First-principles data

trigonal ordered Ga$_{4.5}$In$_{1.5}$N [#164] by DFT-r2SCAN => energy of formation 0.2 eV per atom
LaSn2NbO6 [R-3] by DFT-r2SCAN => hole mass (harmonic mean over directions) 0.690 m_e
monoclinic Ga$_{2}$Co$_{4}$Y$_{2}$La [#12], +2.25% [001] uniaxial strain, lateral dimensions fixed by GAM => theoretical band gap 0.0 eV
tetragonal CdMnSc$_{2}$C [#123] by DFT-r2SCAN (remark: not the ground state; doubtful) => theoretical band gap 0.0 eV
tetragonal ZnSrF$_{4}$ [#88], +0.5% (100) biaxial strain by DFT-r2SCAN => onset of strong absorption (10 per μm) 7.089 eV, reflectance at 589 nm 3.744 %, refractive index at 589 nm 1.480, extinction coefficient at 589 nm 0.000, refractive index at 193 nm 1.658, extinction coefficient at 193 nm 0.087 [measured: unstrained ZnSrF4 (I41/a): refractive index 1.455 (at 589 nm, mean index of uniaxial crystal)]
cubic Xe [#225] by HSE06+BSE => binding energy of the lowest direct exciton 1.526 eV, energy of the lowest bright exciton 5.857 eV, refractive index at 589 nm with excitons 1.597 [measured: Xe (solid, Fm-3m): exciton binding energy 1 eV (Γ(3/2) exciton series, VUV absorption exciton series), refractive index 1.49 (at 488 nm, 60 K)]
Nb2Si3C5 [I-4m2] by DFT-r2SCAN => volume 12 Å³ per atom
6H-ZnS [#186] by DFT-PBEsol => lattice constant a 3.788 Å, lattice constant c 18.58 Å, density 4.205 g/cm³, mean distance to the nearest neighbour 2.320 Å [measured: a = 3.824 Å (6H), density 4.099 g/cm³ (6H)]
triclinic C$_{20}$H$_{14}$N$_{4}$ [#2], under an applied pressure of 3 GPa by r2SCAN+D3(BJ)-ATM => hole mass (harmonic mean over directions) 1.589 m_e
tetragonal PbGeAs$_{2}$ [#122], under an applied pressure of 3 GPa by DFT-r2SCAN => volume 25 Å³ per atom
GaAl4P4As [I-4] by DFT-PBEsol (remark: doubtful) => mean electron mass 0.32 electron masses
orthorhombic ordered NbSe$_{0.5}$S$_{0.5}$ [#25], Pmm2-type order, 50% pairs of dissimilar atoms by DFT-PBEsol => volume 16 Å³ per atom
rhombohedral Cu$_{3}$AgS$_{2}$ [#166] by r2SCAN-L => density of states within about 0.2 eV of the Fermi level 0.085 states/eV per atom
C23H12F3NO6S4 [P-1], at 2 GPa by HSE06+D3(BJ) (remark: doubtful: the cell isn't fully relaxed) => theoretical smallest direct gap 1.636 eV, hole mass (harmonic mean over directions) 3.884 m_e
Mn2SnGe [I4mm], +1% biaxial strain in the (001) plane by DFT-r2SCAN => volume 15 Å³ per atom
defect chalcopyrite Ga$_{2}$MnSe$_{4}$, up-down-up-down spin configuration by DFT-r2SCAN => theoretical band gap 1.7 eV [measured: Ga2MnSe4 (I-4): optical gap 2.5 eV (at 298 K, from a Tauc plot of absorption, on a single crystal)]
triclinic AuNaI$_{6}$ [#2] by DFT-r2SCAN => energy of formation -0.6 eV per atom
tetragonal AlCsF$_{4}$ [#127], cell parameters taken from RbAlF$_{4}$ by DFT-PBEsol => mean distance to the nearest neighbour 1.976 Å, mean distance from the Cs site to its 8 nearest neighbours 2.915 Å
AlPd6Te [P4/mmm] by PET-OMat-S (machine-learned potential) => volume 16 Å³ per atom
triclinic CrBi$_{2}$CoO$_{6}$ [#2] by PBE+U => energy of formation -1.7 eV per atom
orthorhombic IrCo$_{3}$Mo$_{4}$ [#25] by PET-OMat-S (machine-learned potential) (remark: without LO-TO splitting) => top optical phonon 248 cm⁻¹
rhombohedral Cr$_{2}$Ta$_{5}$ [#166], -0.75% (0001) biaxial strain by PET-OMAD-S (machine-learned potential) => energy relative to the unstrained cell 1.350 meV/atom, mean in-plane stress, positive in tension -1.800 GPa
CsHgGaF6 [P312] by OFR2 (remark: doubtful) => hole mass (harmonic mean over directions) 7.449 m_e
orthorhombic Cu$_{7}$Ni$_{5}$ [#65] by SevenNet-l3i5 (machine-learned potential) => bulk modulus 179 GPa